Calculated properties

* rhombohedral SnGe2Pb5 (R3m, no. 160): MS2 volume 35.2 A^3/atom
* 1T-ZrTe2 (P-3m1): HSE06+D3(BJ) volume 27.7 A^3/atom
* rhombohedral Cd6ZnTe7 (R3m, no. 160): Stillinger-Weber (force field) volume 33.1 A^3/atom
* rhombohedral NbGaBr6 (R-3, no. 148): r²SCAN volume 31.7 A^3/atom
* cubic Y4O (Pm-3m, no. 221): LDA volume 22.3 A^3/atom
* trigonal SnSi7 (P3m1, no. 156): r²SCAN volume 21.7 A^3/atom
* triclinic ZnCdAl2Br8 (P1, no. 1): rVV10 volume 30.5 A^3/atom
* monoclinic Sc3RbCu2O6 (C2/m, no. 12): r²SCAN volume 14.1 A^3/atom
* tetragonal Ir2CuZn (P4mm, no. 99), ε_[100] = +1.5%, uniaxial: optB88-vdW volume 14.0 A^3/atom
* monoclinic YRhC2 (C2, no. 5): r²SCAN volume 13.3 A^3/atom
* rhombohedral RuSi (ruthenium monosilicide) (R-3m, no. 166): r²SCAN volume 12.4 A^3/atom
* 2H-VTe2 (P63/mmc): r2SCAN+rVV10 volume 26.4 A^3/atom [measured: VTe2 (C2/m): volume = 24.47 Å³/atom (diffraction)]
* SnGeSi (P-3m1): PBEsol volume 25.4 A^3/atom
* tetragonal LiIn3Mn4Sn4 (I4mm, no. 107): PBEsol volume 19.6 A^3/atom
* In6As5Sb (P3m1): GFN1-xTB (tight binding) volume 29.1 A^3/atom
* CaZnPtGe2 (I-4m2): r²SCAN volume 18.6 A^3/atom